Computed values

* AsCrS4 in C2/m, started as C2/m (form 2): DFT-HSE06 N(E) within ~0.2 eV of E_F 0.184 states/eV per atom, electron spin polarization in an energy window around E_F 37.94 %, maximum atom-resolved spin moment 2.832 μ_B
* C14H14N4O4 in P-1: SevenNet-l3i5+D3(BJ) (machine-learned potential) (remark: doubtful: it relaxed to a cell whose proportions differ from the given one's by over 8%) cell volume per atom 9.3 Å3/atom [measured: volume 9.93 Å³/atom (298 K, diffraction)]
* AlAs4In5P2 in P4mm, +2% uniaxial strain along [110]: DFT-HSE06 N(E) within ~0.4 eV of E_F 0.354 states/eV per atom
* Au4Mo in I4/mmm: PBEsol+DMFT largest long-lived d-shell local moment in the paramagnetic state 0.208 μ_B, maximum instantaneous local moment of a d shell 1.825 μ_B, mass enhancement m*/m 1.119